Simulation summary

| crystal | space group | case | functional | remark | result | experimental value |
|---|---|---|---|---|---|---|
| MgCdZn6O8 (magnesium cadmium zinc oxide) | Cm, monoclinic | - | LAK | doubtful: it includes the strain energy of another functional's geometry | ΔEf -1.87 eV/atom | - |
| SnGeS2 | Pmc2_1, orthorhombic | sheet, 1 layer | rev-vdW-DF2 | - | cleavage energy 0.54 J m-2 | - |
| chalcopyrite MgSiN2 | I-42d | neutral Mg-on-Si antisite, 32-atom cell, from the pure elements | r2SCAN meta-GGA | doubtful: it includes the strain energy of another functional's geometry | formation energy E_f 6.10 eV | - |
| intermetallic Mg2Zn | - | (001) film, about 14 Å thick | DFT (PBEsol) | - | DOS near EF (about ±0.2 eV) 0.362 states/eV per atom | - |
| CoAuPb4 | I422 | (100) surface, 10.3 Å film | SevenNet-l3i5 (machine-learned potential) | - | surface energy σ 0.15 J m-2 | - |
| LaMn2Ge2 (lanthanum manganese germanide) | I4/mmm, tetragonal | (101) surface, 7.6 Å film | DFT (PBE) | - | nearest-neighbor distance averaged over all atoms 2.547 Å; film thickness (nucleus to nucleus) 6.510 Å; minimum atomic pair distance r_min 2.389 Å | - |
| MoPI | P6_3mc, hexagonal | - | DFT-LDA | - | DOS near EF (about ±0.2 eV) 0.297 states/eV per atom | - |
| intermetallic MnRh | Pm-3m, cubic | (110) surface, 8.5 Å film | DFT (PBEsol) | - | electron work function 4.68 eV | - |
| ZnCd2SeTe2 | Imm2, orthorhombic | (010) surface, 8.7 Å film | DFT-LDA | - | E_vac − E_CBM 4.25 eV | - |
| InGa2N3 (indium gallium nitride) | P3m1, trigonal | O_N center (next to 1 Ga and 3 In), 1 in 12 | DFT-LDA | - | cell parameter a 3.255 Å; unit-cell parameter c 8.144 Å; ⟨dNN⟩ (dopant site, 4-fold coordination) 2.087 Å; relative variation of the volume per atom 0.527 % | - |
| NbLi3Te2S2 | Cmm2, orthorhombic | - | DFT (PBE) | - | theoretical Eg 1.75 eV | - |
| VTaTi2Ge2Si6 | C2, monoclinic | - | PET-OMat-S (machine-learned potential) | - | bulk modulus B 151 GPa | - |
| tetragonal Al3Zr | - | (100) surface, 8.0 Å film | DFT (PBE) | - | surface energy σ 1.69 J m-2 | - |
| wurtzite InP | - | (11-20) surface, 8.3 Å film | r2SCAN meta-GGA | - | nearest-neighbor distance averaged over all atoms 2.517 Å; film thickness (nucleus to nucleus) 6.663 Å; minimum atomic pair distance r_min 2.493 Å | - |
| loellingite FeAs2 | - | Li_i⁰ center, 24-atom cell | DFT (PBE) | - | maximum host-atom displacement 0.267 Å | - |
| rock-salt ScN | Fm-3m | (001) surface, 4.5 Å film | DFT (PBE) | - | E_vac − E_CBM 2.83 eV | - |
| Cs2KCrF6 | Fm-3m | - | HSE06 hybrid DFT | - | maximum atom-resolved spin moment 2.858 Bohr magnetons | - |
| Ti4FeCo3 | Im-3m | - | DFT (PBEsol) | - | ΔEf -0.43 eV/atom | - |
| CrSi2-type TaGe2 | - | - | DFT (PBEsol) | - | average volume per atom 15.8 Å3/atom | volume 15.79 Å³/atom (diffraction) |
| TaZrSe4 (tantalum zirconium selenide) | C2/c, monoclinic | Al_Zr center, 25% Al | LAK | - | DOS near EF (about ±0.4 eV) 0.330 states/eV per atom | - |
| rocksalt SnSe | - | (001) surface, 12.0 Å film | DFT (PBEsol) | - | E_vac − E_CBM 3.78 eV | SnSe (orthorhombic (GeS-type, Pnma)): electron affinity 4.03 eV ((100) face, photoemission plus optical absorption) |
| CrSBr | Pmmn, orthorhombic | sheet, 2 layers | rev-vdW-DF2 | - | magnetic moment 1.00 μB per atom | - |
| ZrSiC2 | R3m | - | DFT (PBE) | - | average volume per atom 13.4 Å3/atom | - |
| Ge2Si5C | Pmm2, orthorhombic | V_Si⁰ center (site 3 of 3), 32-atom cell | PBE+D3(BJ) | - | DOS near EF (about ±0.4 eV) 0.188 states/eV per atom | - |
| Pb2TeS | P4/mmm | - | DFT (PBEsol) | - | average volume per atom 29.9 Å3/atom | - |
| Sc2Ge2S5 | P-3m1, trigonal | - | DFT-LDA | - | bulk modulus B 54 GPa | - |
| Cd3HgTe4 | P-43m | - | DFT (PBEsol) | doubtful | average volume per atom 34.3 Å3/atom | - |
| AlInN2 | P3m1 | - | DFT (PBEsol) | doubtful: it includes the strain energy of another functional's geometry | excess enthalpy over a mechanical mixture of P63mc AlN and P63mc InN 113.7 meV per atom | - |
| CrSiTe3 | - | Fe_Cr center in a sheet, 1 in 6 | DFT (PBEsol) | - | E_vac − E_CBM 4.79 eV | - |
| ZnGeBr6 | R3, rhombohedral | sheet, 3 layers | PBE+D3(BJ) | doubtful | E_vac − E_CBM 5.54 eV | - |
| intermetallic OsPt4 | R-3m, rhombohedral | V_Pt⁰ center (next to 12 Pt), 35-atom cell, Pt-rich | PBE+rVV10L | doubtful: it includes the strain energy of another functional's geometry | formation energy E_f 0.99 eV | - |
| BiAsSb2S6 | Cm, monoclinic | - | DFT-LDA | doubtful: it relaxed to a cell whose proportions differ from the given one's by over 8% | bulk modulus B 32 GPa | - |